At the r2SCAN+U level, wolframite-type NiWO₄ shows a density of 7.91 g/cm³ and an energy above competing phases of -61 meV/atom.
According to G0W0 from r2SCAN, before the exciton, Ba₃SbI₃ (space group Pm-3m) has a calculated band gap by G0W0, before the exciton of 1.97 eV.
In the lab, TiO2 (Pbcn) shows a bulk modulus of 206 GPa (quasi-hydrostatic compression in a laser-heated diamond anvil cell). At the r2SCAN+U level, TiO₂-II shows a bulk modulus of 231 GPa.
At the PBEsol+DMFT at 600 K with a fixed double counting, paramagnetic level, Fe₄RuRh₃ (space group Im-3m) (double counting: fixed, kelvin: 600) shows a paramagnet's gap by DMFT of 0.0 eV, a paramagnet's largest lasting local moment along one axis by DMFT of 2.7 μB and a largest instantaneous local moment along one axis by DMFT of 2.92 μB.
At the DFT-r2SCAN level, Li2PdSi (space group F-43m) shows an energy of formation of -0.54 eV/atom.
At the r2SCAN+rVV10 level, Cd₄MnSe₅ (space group I-4) shows an energy of formation of -0.76 eV/atom.
According to r2SCAN+U+rVV10, CrRhO₂(OH)₂ (space group Pmc2₁) has a net moment of 0.00 μB/atom.
According to DFT-r2SCAN, TlCrSe₂ (space group P-3m1) has a density of 7.24 g/cm³, an energy above competing phases of -5 meV/atom, a cohesive energy of 3.38 eV/atom and a states at Fermi level of 0.04 per eV per atom.
According to DFT-r2SCAN, HfFeGe (space group Pnma) has a largest atomic moment of 2.44 μB, a magnetisation of 0.51 T, a size of the spin polarisation at Fermi level of 20 % and a lead of parallel spins over the best other order of 41 meV per magnetic atom.
At the DFT-r2SCAN level, U₂Nb (space group P6/mmm) shows a density of 16.55 g/cm³, an energy above competing phases of 15 meV/atom, a cohesive energy of 5.77 eV/atom and a states at Fermi level of 1.35 per eV per atom.
At the DFT-r2SCAN level, CsMgNpS₃ (space group Cmcm) shows a shear modulus of 14.9 GPa and a Young's modulus of 37 GPa.
At the DFT-PBE level, Rb2LuBr4Cl (space group P4/mmm) shows a density of 3.58 g/cm³, an energy above competing phases of -4 meV/atom and a cohesive energy of 3.49 eV/atom.
At the DFT-r2SCAN level, TiPd₂Zn (space group I4/mmm) shows a net moment of 0.00 μB/atom.
According to DFT-r2SCAN, NdZn (space group Pm-3m) has a density of Nd d states at the Fermi level of 1.71 per eV per Nd atom.
At the DFT-PBE level, Sr2InTaO6 (space group P21/c) shows an energy of formation of -2.67 eV/atom.
According to DFT-r2SCAN, LaOsSi (space group P4/nmm) has a shear modulus of 44 GPa and a Young's modulus of 110 GPa.